First-principles data

HSE06@PBE run on hexagonal YH3O3 (#173) finished: computed E_g (direct) = 5.952 eV
DFT (PBEsol) run on cubic CaTaSbO6 (#216) finished: computed E_g (direct) = 3.181 eV
DFT (PBEsol) run on Ca2SbH (P-6m2), at 6 GPa finished: computed E_g (direct) = 1.655 eV
hybrid DFT (HSE06) run on Ge5Si (P3m1) finished: computed E_g (direct) = 1.005 eV
HSE06@PBE run on monoclinic ordered Hf0.5Zr0.5O2 (#7), +1.5% biaxial strain in the (001) plane finished: computed E_g (direct) = 5.671 eV
hybrid DFT (HSE06) run on Sc3In2N5 (I4/mmm), +1.5% biaxial strain in the (001) plane, other dimensions held finished: computed E_g (direct) = 1.477 eV
HSE06@PBE run on monoclinic HfSi2O6 (#5) finished: computed E_g (direct) = 6.986 eV
HSE06@PBE run on tetragonal Hf3SiO8 (#115) finished: computed E_g (direct) = 3.465 eV
GLLB-SC run on tetragonal PbCdGeSe4 (#82) finished: computed E_g (direct) = 2.681 eV
DFT (PBEsol) run on BaSrTi2O6 (Pm), +2.4% biaxial strain in the (001) plane, other dimensions held finished: computed E_g (direct) = 2.615 eV [measured: BaSrTi2O6 (alloy, Pm-3m): smallest direct gap 3.96 eV (film, optical transmittance)]
HSE06@PBE run on InGa3Se4 (Cm) finished: computed E_g (direct) = 1.216 eV
rev-vdW-DF2 run on monoclinic KScCd2F8 (#8), +1.5% uniaxial strain along [010], other dimensions held finished: computed E_g (direct) = 3.523 eV